| compound | space group | experiment | functional | ΔEf [eV per atom] |
|---|---|---|---|---|
| SrSiN2 | I-42d | - | r2SCAN+rVV10 | -1.4 |
| RbI2 | P-1 | - | r2SCAN | -1.1 |
| C2H2I2 | P21/c | - | r2SCAN+rVV10 | 0.2 |
| Ta8Nb | I4/mmm | - | r2SCAN | 0.0 |
| AcF3 (actinium(III) fluoride) | Pmmn | - | PBEsol | -4.2 |
| ordered BSe0.25S0.75 | P3m1 | - | r2SCAN | -0.4 |
| CaSc2S4 | Pnma | - | r2SCAN | -2.3 |
| Er2Pd6B | Fm-3m | - | r2SCAN | -0.9 |
| Tc2BH | Cmcm | - | r2SCAN | -0.1 |
| Cs2PdTeSe | Imm2 | - | r2SCAN+rVV10 | -1.0 |
| LuSc2Tc | P4/mmm | - | r2SCAN+rVV10 | -0.1 |
| Ac2Zr3O9 | Pmma | - | PBE0 | -3.6 |
| Li6SrIn | R-3m | - | r2SCAN | -0.1 |
| Zr2TiBr6 | Cm | - | rev-vdW-DF2 | -1.3 |
| K2Cd2PbAs | P4mm | - | r2SCAN | -0.4 |
| Ag3AsO4 (trisilver arsenate) | P-43n | formation enthalpy -634 kJ/mol (at 298 K) | HSE06 | -0.7 |
| bixbyite-type chromium sesquioxide | - | Cr2O3 (trigonal, R-3c): formation enthalpy -2.365 eV/atom | HSE06 | -2.3 |
| CaAuCd2 | Cmcm | - | r2SCAN | -0.5 |
| Li7CBr3 | P6/mmm | - | r2SCAN+rVV10 | -0.6 |
| (NO2)PF6 | C2/m | - | optB86b-vdW | -1.9 |
| La3Al2Si2 | Immm | - | r2SCAN | -0.7 |
| SrZn4Al | Cmmm | - | r2SCAN | -0.3 |
| CsZn2(BO3)F2 (cesium zinc borate fluoride) | R32 | - | r2SCAN | -2.4 |
| Pd4PtInP | P4/mmm | - | r2SCAN | -0.6 |